Computed values

rigid-ion Morse (force field) predicts that MgZnO₂ [P4/mmm] (uniaxial ε_[100] = +2%, ε⊥ = 0) has a lowest zone-center optical phonon frequency (negative if imaginary) of 189.0 cm⁻¹.

rev-vdW-DF2 gives anatase (titanium(IV) oxide) (uniaxially strained by +1.2% along [001]) a lowest zone-center optical phonon frequency (negative if imaginary) of 129.7 cm⁻¹.

DFT (PBEsol) gives GaAlN₂ [P3m1] (-1% biaxial strain parallel to (0001)) a lowest zone-center optical phonon frequency (negative if imaginary) of 178.7 cm⁻¹, an average high-frequency dielectric constant of 5.090, a polarization-averaged long-wavelength refractive index of 2.256 and an optical birefringence (extraordinary minus ordinary) of 0.050. Measurements on Al0.5Ga0.5N (alloy, P63mc) find an electronic permittivity of 4.4 (film, in the basal plane, infrared ellipsometry).

DFT (PBE) gives SrCaZr₂O₆ [P4/mmm] a lowest zone-center optical phonon frequency (negative if imaginary) of -194.7 cm⁻¹.

DFT (PBEsol) gives γ-trisilicon tetranitride [Fd-3m] a lowest zone-center optical phonon frequency (negative if imaginary) of 309.2 cm⁻¹.

DFT (PBE) predicts that rock-salt caesium bromide [Fm-3m] (-1.5% biaxial strain parallel to (001)) has a lowest zone-center optical phonon frequency (negative if imaginary) of 59.52 cm⁻¹.

DFT-LDA predicts that hafnium dioxide (HfO₂) [P4₂/nmc] has a lowest zone-center optical phonon frequency (negative if imaginary) of 103.0 cm⁻¹, an average high-frequency dielectric constant of 5.219, a polarization-averaged long-wavelength refractive index of 2.284 and an optical birefringence (extraordinary minus ordinary) of -0.104. In experiments on HfO2 (phase not stated), the electronic permittivity is 4 (from refractive index squared) and the refractive index is 2.08 (at 600 nm, 298 K).

PET-OMAD-S (machine-learned potential) predicts that CaIn₂Sn [P4/mmm] has a lowest zone-center optical phonon frequency (negative if imaginary) of 68.57 cm⁻¹.

BLYP gives B1 lithium chloride (uniaxially strained by -2% along [111]) a lowest zone-center optical phonon frequency (negative if imaginary) of 126.8 cm⁻¹.

MACE-MPA-0 (machine-learned potential) predicts that PdPt₃Se₃Te [Pm] (constrained to the PdPt₃S₃Te lattice) has a lowest zone-center optical phonon frequency (negative if imaginary) of 19.81 cm⁻¹.

PET-OMat-S (machine-learned potential) predicts that SnGeSi₁₄ [P-4m2] has a lowest zone-center optical phonon frequency (negative if imaginary) of 91.76 cm⁻¹.

DFT (PBE) predicts that β-tritin tetranitride has a lowest zone-center optical phonon frequency (negative if imaginary) of 56.77 cm⁻¹.